Computed values

monoclinic rubidium gallium selenide (RbGaSe<sub>2</sub>) (C2/c) was studied in r2SCAN+rVV10, where its D<sub>calc</sub> equals 4.40 g/cm^3, its decomposition energy ΔE<sub>d</sub> (compound minus competing phases) equals -76 meV/atom and its atomization energy per atom equals 3.46 eV atom⁻¹.
Within DFT (r2SCAN), a (310)-oriented surface of cubic sodium copper manganese oxide (NaCu<sub>3</sub>Mn<sub>4</sub>O<sub>12</sub>) (Im-3) is found to have an E<sub>surf</sub> of 1.38 J/m2.
monoclinic indium niobium molybdenum oxide (In<sub>4</sub>Nb<sub>7</sub>Mo<sub>5</sub>O<sub>24</sub>) (Pm) was studied in DFT (r2SCAN), where its shear modulus of elasticity equals 38 GPa and its elastic modulus (E) equals 99 GPa.
Within DFT (r2SCAN), tetragonal SrZn<sub>12</sub> intermetallic (I4/mmm) is found to have a bulk elastic modulus of 75 GPa.
MnMoO4 (Cmcm) was studied in r2SCAN+U, where its shear modulus of elasticity equals 33 GPa and its elastic modulus (E) equals 82 GPa.
Co2Fe3(BO3)5 (C2/c) was studied in r2SCAN+U, where its formation energy equals -2.06 eV atom⁻¹.
tetragonal BaAc<sub>9</sub>ON<sub>8</sub>H (P4/mmm) was studied in r2SCAN+rVV10, where its formation energy equals -1.41 eV atom⁻¹.
Within DFT (r2SCAN), M-yttrium tantalate is found to have an atomic volume of 12.3 A^3/atom. When YTaO4 (P2/c) is measured, the volume is 12.21 Å³/atom (diffraction).
A (010)-oriented surface of orthorhombic Cd<sub>5</sub>Zn(SH)S<sub>5</sub>Cl (Pmn2<sub>1</sub>) was studied in r2SCAN+rVV10, where its depth of the valence band maximum below the vacuum level in semilocal DFT equals 7.18 eV and its χ (semilocal DFT) equals 5.36 eV.
Within DFT (r2SCAN), cubic lutetium indium oxide (LuIn<sub>3</sub>O<sub>6</sub>) (Ia-3) is found to have an atomic volume of 13.4 A^3/atom.
monoclinic indium arsenate (C2/m) was studied in r2SCAN+rVV10, where its CB to CB+1 separation ΔE at the CBM k-point equals 2.92 eV, its minimum energy spacing between the highest and second-highest valence bands near the band edge equals 0.00 eV, its m<sub>h</sub>* along the lightest direction equals 3.31 m_0, its m<sub>h</sub>* along the heaviest direction equals 8.20 m_0, its absolute VBM offset between spin channels equals 0.00 eV and its splitting between the top two valence bands at the VBM equals 0.06 eV.
A (110)-oriented surface of cubic VW intermetallic (Fd-3m) was studied in DFT (r2SCAN), where its E<sub>surf</sub> equals 3.13 J/m2.